LaPdCuZn (space group R3m), -3.6% biaxial strain in the (11-20) plane, other dimensions held
functional: DFT-r2SCAN
softest optical mode frequency at q = 0 (negative if unstable): 90.01 cm-1

monoclinic ZnMoO4 (space group C2/c)
functional: PET-OMat-S (machine-learned potential)
remark: without LO-TO splitting
highest phonon wavenumber at q = 0 (without LO–TO splitting): 814 cm-1
experimental value: ZnMoO4 (P2/c): highest zone-centre phonon 878 cm⁻¹ (powder, FT-Raman)

rhombohedral HgGa4As4Te (space group R3m)
functional: DFT-HSE06
volume: 25.0 Å³/atom

monoclinic Ag2HgSiS3Te (space group Cm)
functional: DD-RSH-CAM
computed lowest direct band-gap energy E_dir: 1.607 eV

orthorhombic Zn5S3SeTe (space group Imm2)
functional: DFT-HSE06
computed band gap: 2.07 eV

tetragonal TiGeO4 (space group I-4m2), +2.4% biaxial strain in the (001) plane
functional: DFT-PBEsol
volume: 11.3 Å³/atom

cubic TaFeNiAl (space group F-43m)
functional: DFT-PBEsol
bulk modulus B: 187 GPa

orthorhombic Mg4SO3 (space group Amm2)
functional: DFT-PBEsol
volume: 14.7 Å³/atom

RbNaCdSnS4 (space group I-4)
functional: DFT-HSE06
computed band gap: 3.02 eV

tetragonal YHfRuIr (space group I4/mmm)
functional: DFT (LDA)
electronic DOS in a window of about ±0.4 eV centered on the Fermi energy: 0.424 states/eV per atom

scheelite-type CaMoO4 (space group I4_1/a), -1% biaxial strain in the (001) plane
functional: DFT-PBEsol
E_strained − E_unstrained: 1.413 meV/atom
average in-plane stress (tensile positive): -1.811 GPa

monoclinic ordered PbS0.2Se0.8 (space group C2/m)
functional: DFT (LDA)
E_form: -0.53 eV per atom

monoclinic SiBr2Cl (space group C2/m), at 1.5 GPa
functional: MACE-MPA-0+D3(BJ) (machine-learned potential)
softest optical mode frequency at q = 0 (negative if unstable): 28.91 cm-1

orthorhombic AuBiOS (space group Cmme)
functional: MACE-MPA-0 (machine-learned potential)
remark: without LO-TO splitting
highest phonon wavenumber at q = 0 (without LO–TO splitting): 404 cm-1

rhombohedral CsNa2BiBr6 (space group R3), +2.4% biaxial strain in the (0001) plane
functional: WC
E_strained − E_unstrained: 2.521 meV/atom
average in-plane stress (tensile positive): 0.455 GPa

KTlSeS (space group Ima2), +0.75% uniaxial strain along [010]
functional: HISS+SOC
computed lowest direct band-gap energy E_dir: 2.386 eV

Na6OSe2 (space group P-3m1), on the lattice of Na6OTe2
functional: r2SCAN+D4
softest optical mode frequency at q = 0 (negative if unstable): -65.28 cm-1
relative permittivity ε_r (electronic contribution, averaged over directions): 3.984
mean long-wavelength refractive index: 1.996

tetragonal Au2Cu2SnSb (space group I4mm)
functional: MACE-MPA-0 (machine-learned potential)
volume: 19.0 Å³/atom

hexagonal CsScS2 (space group P6_3/mmc), at 6 GPa
functional: DFT-PBEsol
static k value: 13.3

tetragonal BaGaAlSe4 (space group P4/nbm)
functional: rMS-RPBEl
computed band gap: 2.22 eV

tetragonal WRu3 (space group P4/mmm)
functional: PET-MAD-S 1.6 (machine-learned potential)
E_form: 0.14 eV per atom

chalcopyrite CdSnP2
functional: PET-OMAD-S (machine-learned potential)
volume: 25.0 Å³/atom

trigonal Mg2SrS3 (space group P-3m1)
functional: DFT-PBEsol
volume: 20.2 Å³/atom

hexagonal MgZnY (space group P-62m)
functional: revTPSS
volume: 22.8 Å³/atom